Computed values

Calculations on WC-type NbN (P-6m2, hexagonal) (+2% isotropic strain within the (0001) plane) with rSCAN yield a calculated band gap of 0.0 eV. Experiment gives unstrained NbN (phase not stated) a band gap of 0 eV (a metal, no gap). Calculations on TiZrBa2O6 (P4/mmm, tetragonal) (+2.4% isotropic strain within the (001) plane) with GGA-PBEsol yield a lattice parameter a of 5.902 Å, a unit cell dimension c of 4.057 Å, a ρ_calc of 5.989 g cm⁻³, a mean nearest-neighbour distance of 2.202 Å, a minimum first-shell coordination distance d_min of Zr of 2.028 Å and a maximum first-shell Zr–neighbour separation r_max of 2.150 Å. With PET-OMat-S (machine-learned potential), we obtain for MoVO5 (P4/n, tetragonal) a V/N of 15 Å³ per atom. As measured, it has a volume of 13.30 Å³/atom (diffraction). Calculations on cubic SnCsBr3 (uniaxial [110] strain of +2%) with PBE+D3(BJ) (remark: without LO-TO splitting) yield an ω_max(Γ) of 52 cm^-1. With GGA-PBE, we obtain for Cd2Pt2NiCr (R3m, rhombohedral) (remark: not the ground state) a net magnetic moment μ of 0.7 μB per atom. With GGA-PBEsol, we obtain for VO2(B) (C2/m) (-2% uniaxial strain along [100]) a lattice parameter a of 11.64 Å, a b of 3.726 Å, a unit cell dimension c of 6.348 Å, a ρ_calc of 4.175 g cm⁻³, a mean nearest-neighbour distance of 1.804 Å and a minimum first-shell coordination distance d_min of O of 1.697 Å. Experimentally, VO2 (C2/m) has a = 12.093, b = 3.702, c = 6.433 Å (on the paper's own axes). Experimentally, unstrained VO2 (VO2(B), C2/m) has a density of 4.05 g/cm³. Calculations on PbK2As2 (Ibam, orthorhombic) with PET-OMAD-S (machine-learned potential) yield a lowest zone-center optical phonon frequency (negative if imaginary) of 30.73 cm^-1. Calculations on CoFeMo4B4 (P4/m, tetragonal) (+1% isotropic strain within the (110) plane) with revPBE yield a net magnetic moment μ of 0.2 μB per atom.